When GaMo2W (space group P42/mmc) is calculated with PET-OMAD-S (machine-learned potential), the compression modulus is 240 GPa.
We ran PBEsol+D3(BJ) on Bi2Mg2Ba (space group Fmmm) and found that its calculated band-gap energy is 0.17 eV.
We ran HSE on Ge replacing Mo in γ-molybdenum monocarbide (space group P-6m2) (1/18 substitution) and found that its substitution energy E_sub is 5.40 eV.
When Mg substituting for Ge (4-fold site) in titanite-type CaGe2O5 (space group C2/c) (25% Mg) is calculated with GGA-PBEsol, the net spin magnetisation per cell is 2 μB and the max. atomic spin moment m_s is 0.507 μB.
When Sb substituting for Sn in SnGe11 (space group Cm) (1 in 4) is calculated with HSE, the D(E) averaged from about 0.4 eV below to about 0.4 eV above E_F is 0.141 states/eV per atom.
When IrRh3Ge4 (space group Pm) is calculated with GGA-PBEsol, the D(E) averaged from about 0.4 eV below to about 0.4 eV above E_F is 0.466 states/eV per atom.
When a neutral missing Si atom in Al3CoY3Si2 (space group P31m) (periodic cell with 27 atoms) is calculated with vdW-DF-cx, the D(E) averaged from about 0.4 eV below to about 0.4 eV above E_F is 0.442 states/eV per atom.
When Nb3TaHf4N4 (space group I4mm) is calculated with PBEsol+DMFT, the calculated band-gap energy is 0.00 eV.
When O replacing B in Ir2BaB2 (space group I4/mmm) (1/10 substitution) is calculated with SevenNet-0 (machine-learned potential), the substitution energy E_sub is -2.41 eV.
We ran GGA-PBEsol on In3Pd2Sc3 (space group P-62m) and found that its compression modulus is 95 GPa.
In experiments on undoped ZrO2 (P21/c), the band gap is 5.5 eV. When Ge substituting for O (3-fold site) in monoclinic ZrO2 (space group P21/c) (1 in 16) is calculated with HSE, the calculated largest E_g near the Fermi energy is 2.316 eV and the calculated highest occupied to lowest unoccupied eigenvalue gap is 1.711 eV.
When the (110) Rh2TaHf3 surface (space group P4/mmm) (6.9 Å slab) is calculated with HSE, the D(E) averaged from about 0.2 eV below to about 0.2 eV above E_F is 0.526 states/eV per atom.
When the (100) CdAg2GeS4 surface (space group I-42m) (11.2 Å slab) is calculated with PET-MAD-S 1.6 (machine-learned potential), the specific surface energy is 0.66 J m-2.
When Cr replacing Ru in B20 ruthenium monosilicide (1/16 substitution) is calculated with GGA-PBEsol, the substitution energy E_sub is 0.76 eV.
We ran r2SCAN-L on the (100) NiIrBaAs2 surface (space group I-4m2) (10.0 Å slab) (remark: doubtful: it includes the strain energy of another functional's geometry) and found that its specific surface energy is 0.69 J m-2.
When Sn replacing Cu in CuO2F2 (space group C2/m) (25% Sn-doped) is calculated with TASK, the net spin magnetisation per cell is 9 μB and the max. atomic spin moment m_s is 0.840 μB.